First-principles data

HSE06+D3 predicts that CsAl$_3$Sb$_2$Te$_2$ [R3m] has a volume of 32.6 Å³/atom.
r2SCAN meta-GGA predicts that Pd3Te2 [R32] has a volume of 21.5 Å³/atom.
In experiments on TiNi3 (P63/mmc), the volume is 11.67 Å³/atom (diffraction). r2SCAN meta-GGA predicts that L12 TiNi$_3$ [Pm$\bar{3}$m] has a volume of 11.4 Å³/atom.
r2SCAN meta-GGA gives BaPa2O6 [P-31m] a volume of 18.6 Å³/atom.
r2SCAN meta-GGA predicts that Ta$_3$Ru$_{12}$Ga$_{10}$Ge [Amm2] has a volume of 14.1 Å³/atom.
HSE06 hybrid DFT predicts that CsAs3O6 [C2/c] has a volume of 26.7 Å³/atom.
HSE06 hybrid DFT gives Be2SeS [Pna21] a volume of 15.6 Å³/atom.
r2SCAN meta-GGA gives dititanium carbide (Ti$_2$C) [I4$_1$/amd] a volume of 13.3 Å³/atom.
r2SCAN meta-GGA gives K$_3$Ca$_{12}$Bi$_4$Se$_3$I$_3$Br$_6$ [Pm$\bar{3}$n] a volume of 32.9 Å³/atom.
r2SCAN meta-GGA predicts that Hf$_2$CN [P6$_3$/mmc] has a volume of 12.3 Å³/atom.
r2SCAN meta-GGA gives HgSi$_6$O$_{12}$ [Cmc2$_1$] a volume of 16.1 Å³/atom.
r²SCAN+U predicts that NiTi$_{11}$O$_{24}$ [Cmmm] has a volume of 10.3 Å³/atom.
r²SCANh gives BaPbS$_4$ [I4] a volume of 26.0 Å³/atom.
r2SCAN meta-GGA gives barium monoxide (BaO) [P6$_3$/mmc] a volume of 20.9 Å³/atom.
In experiments on CaAuSb (P63/mmc), the volume is 23.85 Å³/atom (diffraction). r2SCAN meta-GGA gives CaAuSb [F-43m] a volume of 25.8 Å³/atom.
r²SCAN+rVV10 gives CsCuTiSeS$_2$ [Pnma] a volume of 23.4 Å³/atom.
r²SCAN+rVV10 predicts that RaZn3O4 [P3121] has a volume of 14.1 Å³/atom.
r2SCAN meta-GGA gives LaAgBiSb3O11 [P23] a volume of 12.9 Å³/atom.
r2SCAN meta-GGA predicts that Li$_2$CaHf$_2$N$_4$ [R$\bar{3}$m] has a volume of 11.3 Å³/atom.
HSE06 hybrid DFT predicts that Mg$_8$Ni$_5$O$_{16}$ [Pmmm] has a volume of 9.7 Å³/atom.
r2SCAN meta-GGA predicts that Ba$_6$V$_{12}$O$_{35}$(O$_2$) [P1] has a volume of 15.5 Å³/atom.
Experimentally, WSi2 (I4/mmm) has a volume of 13.48 Å³/atom (diffraction). r2SCAN meta-GGA gives tetragonal tungsten disilicide [I4/mmm] a volume of 13.4 Å³/atom.
Experiment gives InTe (Fm-3m) a volume of 29.22 Å³/atom (diffraction). r2SCAN meta-GGA gives indium monotelluride (InTe) [C2/m] a volume of 38.1 Å³/atom.
r²SCAN+rVV10 gives SiS [Cmcm] a volume of 22.2 Å³/atom.
r2SCAN meta-GGA predicts that MgTiGaB$_3$ [P$\bar{3}$m1] has a volume of 11.1 Å³/atom.
r2SCAN meta-GGA gives Na$_2$La$_2$Ag(BO$_3$)$_3$ [Ima2] a volume of 12.7 Å³/atom.
r2SCAN meta-GGA predicts that La<sub>3</sub>Ni<sub>4</sub>Sm [P3m1, #156] has a volume of 25.5 Å³/atom.
r²SCAN+U predicts that PbTi$_2$O$_6$ [C2/m] has a volume of 12.1 Å³/atom.
r²SCAN+rVV10 gives ordered Ga$_{0.5}$Al$_{1.5}$Te$_3$ [P1] a volume of 31.8 Å³/atom.
r2SCAN meta-GGA predicts that Rh4ZnGa2Bi [I4/mmm] has a volume of 16.7 Å³/atom.
Measurements on AgI (P63mc) find a volume of 34.03 Å³/atom (diffraction). r²SCAN+rVV10 predicts that iodargyrite (silver(I) iodide) has a volume of 34.8 Å³/atom.
r2SCAN meta-GGA gives Ba$_6$IrGa$_2$ [P$\bar{6}$2m] a volume of 38.2 Å³/atom.